Computed values

| formula | symmetry | system | functional | remark | average volume per atom [Å³/atom] | expt. |
|---|---|---|---|---|---|---|
| Cd4SSe2Te | Amm2 | - | DFT (PBEsol) | - | 29 | - |
| W6GeSi2 | P-62m | - | HSE06 hybrid DFT | - | 15 | - |
| copper aluminum telluride (CuAlTe2) | R3m | +1.5% uniaxial strain along [1-100] | HSE06 hybrid DFT | - | 28 | - |
| C15 ZrCr2 | Fd-3m | - | HSE06 hybrid DFT | - | 15 | volume = 15.65 Å³/atom (diffraction) |
| stibnite antimony sulfide | - | - | r2SCAN+D3(BJ) | - | 25 | volume = 24.25 Å³/atom (diffraction) |
| ZrTaPt | P4/nmm | - | AM05 | - | 19 | - |
| Ga2AlB2N5 | Imm2 | at 4 GPa | optB88-vdW | - | 9 | - |
| tricopper silicide (Cu3Si) | P63/mmc | - | MS-B86bl | - | 12 | - |
| cadmium telluride (CdTe) | P42/mnm | - | HSE06 hybrid DFT | - | 37 | CdTe (F-43m): volume = 34.01 Å³/atom (diffraction) |
| ordered CoGa0.5Al0.5 | P4/mmm | - | PET-OMAD-S (machine-learned potential) | - | 11 | - |
| C15 LaCo2 | Fd-3m | - | r2SCAN+rVV10 | - | 16 | - |
| Ba2LuFeO6 | Fm-3m | - | SevenNet-0 (machine-learned potential) | not the ground state | 14 | - |
| Cd2SnPbPSb3 | P1 | - | HISS | - | 32 | - |
| Ca3Cd2Cu2As4 | P-3m1 | - | PET-MAD-S 1.6+D3(BJ) (machine-learned potential) | - | 21 | - |
| Sn4TiS4Se6 | P3m1 | - | DFT-LDA | - | 23 | - |
| Rb6H4IBr | C2/m | - | DFT (PBEsol) | - | 32 | - |